Within r²SCAN, NbPtZn (P63/mmc) is found to have a field gradient Vzz (Pt) of 13.5 ×10²¹ V/m² and a field gradient's asymmetry (Pt) of 0.00.
Within r2SCAN with spin–orbit coupling, electron carriers in monoclinic AgSnAsTe<sub>3</sub> (#11) (remark: The undoped crystal's own electrons and holes change the coefficient by 10 μV/K or more up to 10¹⁹ per cm³ at 600 K and up to 10²⁰ at 900 K, and the second set's often at heavier doping and lower temperature too. Those values hang on the gap, and on giving electrons and holes the same relaxation time. r2SCAN usually makes a gap too narrow. HSE06 gives these bands a gap of 0.53 eV) is found to have a Seebeck coefficient at 900 K (doping 1e+18 per cm³) of -97 μV/K.
Within r²SCAN, monoclinic CsAgIrF<sub>6</sub> (#5) is found to have a sizes of spin moments (with spin-orbit coupling, Ir) of 0.04 μB and a net spin moment (with spin-orbit coupling) of 0.07 μB per formula unit.
Within r2SCAN+rVV10, a Sr (111) coating on fluorite-type ThO<sub>2</sub> (111) (remark: this method failed a lab check: a work of adhesion's change between two substrates) is found to have a contact angle of 59 degrees.
Within r2SCAN with spin–orbit coupling, monoclinic Eu<sub>2</sub>Mg(BO<sub>3</sub>)<sub>2</sub> (#12) is found to have an orbital moments (spins along b, Eu) of -0.035 μB and an orbital moments (spins along [1 0 −3], Eu) of -0.020 μB.
tetragonal BaMgIrGa<sub>2</sub> (#123) was studied in r²SCAN, where its field gradient Vzz (Ir) equals 5.97 ×10²¹ V/m², its field gradient's asymmetry (Ir) equals 0.00, its quadrupole coupling size (Ir) equals 118 MHz and its highest NQR line (Ir) equals 58.9 MHz.
As measured, MoFeCa2O6 (P21/c) has an ordered moment of 4 μB (for Fe, neutron diffraction) and an ordered moment of 0.76 μB (for Mo, 2 K, neutron powder diffraction). Within r2SCAN+U, double perovskite MoFeCa2O6 is found to have a site moments (Fe) of 3.95 μB and a site moments (Mo) of -0.46 μB.
Au-197 Moessbauer spectrometry of rhombohedral Cs<sub>2</sub>NaAu<sub>3</sub>F<sub>12</sub> (#148) was studied in r²SCAN, where its quadrupole splitting (Au) equals -1.94 mm/s, its field gradient Vzz (Au) equals -18.3 ×10²¹ V/m² and its field gradient's asymmetry (Au) equals 0.10.
monoclinic Ca<sub>2</sub>ZnRuO<sub>6</sub> (#12) was studied in r²SCAN, where its spin wave stiffness equals 284 meV Å² and its exchange stiffness equals 2.0 pJ/m.
Within HSE, interstitial Ti in Mg4TiN4 (P-1) is found to have a transition level above valence band (+4/+3) of 1.06 eV, a transition level below conduction band (+4/+3) of 1.73 eV, a transition level above valence band (+3/+2) of 1.86 eV and a transition level below conduction band (+3/+2) of 0.92 eV.
Within r²SCAN, PdAuZn6 (C2/m) is found to have a field gradient Vzz (Au) of -8.38 ×10²¹ V/m² and a field gradient's asymmetry (Au) of 0.93.
Within r²SCAN, orthorhombic Y<sub>3</sub>NiSi<sub>3</sub> (#44) is found to have a field gradient's asymmetry (Ni) of 0.17.
Within r2SCAN with HSE06 band edges, a H vacancy defect in triclinic CsCa(N<sub>3</sub>)<sub>3</sub>·H<sub>2</sub>O (#2) (Wyckoff site 2i, x = 0.03, y = 0.54, z = 0.31) (remark: further charges may be stable) is found to have a zero phonon line (electron capture at charge 0) of 3.03 eV, a relaxation energy (electron capture at charge 0) of 1.25 eV, a mean phonon energy (electron capture at charge 0) of 72 meV, a classical barrier to nonradiative capture (electron capture at charge 0) of 0.63 eV, an emission peak if radiative (electron capture at charge 0) of 1.78 eV and an emission width at 300 K (electron capture at charge 0) of 0.75 eV.
Within r²SCAN, tetragonal Ni<sub>2</sub>AuGa<sub>2</sub> (#127) is found to have a quadrupole coupling size (Au) of 45.3 MHz and a highest NQR line (Au) of 22.7 MHz.
dilithium tungstate-IV (#15) was studied in r²SCAN, where its rms displacement along one axis at 298 K (Li) equals 0.124 Å, its rms displacement along one axis at 298 K (W) equals 0.077 Å and its rms displacement along one axis at 298 K (O) equals 0.094 Å.
Within r2SCAN+rVV10, tetragonal Ba<sub>2</sub>IrAuN (#123) is found to have a field gradient Vzz (Ir) of -60.0 ×10²¹ V/m² and a field gradient's asymmetry (Ir) of 0.00.
Within r²SCAN, orthorhombic ScTi (#57) (remark: The state that began with all its spins parallel has lost its moments, and lies 20 meV per spin above this order in r2SCAN, which is far less than parallel spins do in the model. So its spins don't follow the model, and none of these values can be relied on) is found to have a Neel temperature of 220 K and a mean field temperature of 342 K.
Na-site Pr in orthorhombic RbNa<sub>2</sub>BO<sub>3</sub> (#59) was studied in DD-RSH-CAM (remark: further charges may be stable; 4f levels left out), where its transition level below conduction band (+1/0) equals 0.92 eV.
Within r2SCAN with spin–orbit coupling, tetragonal Mn<sub>2</sub>NiSi (#119) is found to have a magnetic anisotropy constant of -0.020 MJ/m³ and a magnetic anisotropy energy of -0.0030 meV per magnetic atom.
cubic LaIr<sub>4</sub>In (#216) was studied in r²SCAN, where its field gradient Vzz (Ir) equals -19.7 ×10²¹ V/m², its field gradient's asymmetry (Ir) equals 0.00, its quadrupole coupling size (Ir) equals 389 MHz and its highest NQR line (Ir) equals 195 MHz.
orthorhombic Ti<sub>3</sub>Mn<sub>4</sub>P<sub>4</sub> (#71) was studied in r2SCAN with spin–orbit coupling, where its orbital moments (spins along a, Mn) equals 0.013 μB and its orbital moments (spins along c, Mn) equals 0.017 μB.
K2ZnPu3O12 (P-1) was studied in r2SCAN shifted to the HSE06 gap, where its onset of direct absorption at 10 per μm equals 3.63 eV.
Pd2Pt3Cu4 (C2/m) was studied in r²SCAN, where its field gradient Vzz (Pd) equals 0.51 ×10²¹ V/m², its field gradient's asymmetry (Pd) equals 0.67, its quadrupole coupling size (Pd) equals 8.16 MHz and its highest NQR line (Pd) equals 2.28 MHz.
Within r2SCAN+rVV10, orthorhombic Rb<sub>2</sub>HgSe<sub>2</sub> (#72) is found to have a field gradient Vzz (Hg) of -4.12 ×10²¹ V/m² and a field gradient's asymmetry (Hg) of 0.69.